Crystal; Symmetry; System; Functional; Remark; Result; experiment
As4C5; R3c, No. 161; at 4 GPa; HSE06; -; calculated electronic band gap 0.00 eV; -
P2SiZr6; P-62m, No. 189; -; HSE06; without LO-TO splitting; highest optical phonon frequency at Γ 445 cm⁻¹; -
BaLa2Nb2O9; I4/mmm, No. 139; uniaxially strained by -1% along [100]; HSE06; -; volume 14.1 Å3/atom; -
GdLi3Sb2; P-3m1, No. 164; with the lattice vectors of Li3AcSb2; GGA-PBEsol; -; calculated electronic band gap 0.00 eV; -
MgPbSnTe3; P3m1; +1.5% uniaxial strain along [0001]; r²SCAN; -; "strain energy per atom 1.081 meV/atom; uniaxial stress (tension positive) 0.768 GPa"; -
Al4Cu5; I4/mmm, No. 139; uniaxially strained by -3% along [100]; MACE-MPA-0 (machine-learned potential); -; volume 13.2 Å3/atom; -
Cu5Ni6Ru; Immm, No. 71; -; SevenNet-l3i5 (machine-learned potential); -; E_f 0.05 eV atom⁻¹; -
NbNi2Si10TaTi2; I4/mmm, No. 139; -; GGA-PBEsol; without LO-TO splitting; highest optical phonon frequency at Γ 469 cm⁻¹; -
C12H12CrO6; R3, No. 146; -; PET-OMAD-S+D3(BJ) (machine-learned potential); -; lowest zone-centre optic mode frequency (negative when imaginary) 51.49 cm⁻¹; -
C12H14N4O6Zn; P-1, No. 2; at 0.5 GPa; SG4; doubtful; hole effective mass (harmonic mean over directions) 2.742 mₑ; -
AuCNb2; P6_3/mmc, No. 194; -; r²SCAN; -; "lattice parameter a 3.162 Å; cell length c 13.83 Å; calculated density 10.95 g/cm^3; ⟨d_NN⟩ 2.361 Å; minimum first-shell distance around Nb 2.177 Å; first-shell Nb bond distance (max.) 2.177 Å"; a = 3.175, c = 14.062 Å (powder, X-ray diffraction)
silver gallium diselenide; Cm, No. 8; -; r²SCAN; -; density of states within about 0.4 eV of the Fermi energy 0.180 states/eV per atom; -
B4N2PSb; Cm, No. 8; -1% equibiaxial strain in (100); r²SCAN+rVV10; -; volume 11.3 Å3/atom; -
GeInSrZn2; I4mm, No. 107; -; r²SCAN; -; E_f -0.39 eV atom⁻¹; -
FePdAs; P4/nmm; on the lattice of FePdP; r²SCAN; -; "density of states within about 0.2 eV of the Fermi energy 0.500 states/eV per atom; electron spin polarization in an energy window around E_F -40.57 %; largest on-site spin moment 1.500 μ_B"; -
calcium hafnium oxide; R-3, No. 148; -; GGA-PBEsol; -; E_f -3.49 eV atom⁻¹; CaHfO3 (Pnma): formation enthalpy = -425.1 kcal/mol (298 K)